Calculated properties

Crystal	Symmetry	System	Method	Remark	Result	observed
Hf3ZrS5Se3	Pm	+4.5% uniaxial strain along [100], other dimensions held	PBE+D3(BJ)	-	hole effective mass mh* harmonically averaged over directions 0.296 mₑ; energy difference ΔE with respect to the unstrained lattice 17.53 meV atom⁻¹; uniaxial tensile stress (negative in compression) 5.422 GPa	-
Bi2Te3 (bismuth telluride)	R-3m	(0001)-plane biaxial strain: -0.8%	LDA	without LO-TO splitting	ω_max(Γ) 143 cm^-1	unstrained Bi2Te3 (rhombohedral, R-3m): highest zone-centre phonon 133 cm⁻¹ (300 K, Raman)
ordered InTe0.75S0.25	Cmmm	(001)-plane biaxial strain: +0.8%	PBE	-	a 7.172 Å; unit-cell parameter b 12.21 Å; unit-cell parameter c 11.91 Å; volumetric mass density 5.566 g/cm3; avg. NN distance rNN 2.950 Å; minimum distance from In to its nearest neighbors 2.533 Å	-
Li2PbIn	P4/mmm	-	PET-OMAD-S (machine-learned potential)	-	formation energy -0.30 eV per atom	-
NaMoC3	Pm-3m	-	PBEsol	-	DOS within ~0.2 eV of EF 0.660 states/eV per atom	-
TiNb2N3	P4/mmm	-	PET-OMat-S (machine-learned potential)	-	cell volume per atom 10.6 A^3/atom	-
YSc2In2N5	Cm	+2% (001) biaxial strain, out-of-plane dimension fixed	PBEsol	-	avg. NN distance rNN 2.275 Å; minimum distance from Y to its nearest neighbors 2.341 Å; d_max from Y to its first coordination shell 2.417 Å	-
Ru5Rh	P-3m1	(0001)-plane biaxial strain: -1.2%	PBE	-	cell volume per atom 13.6 A^3/atom	-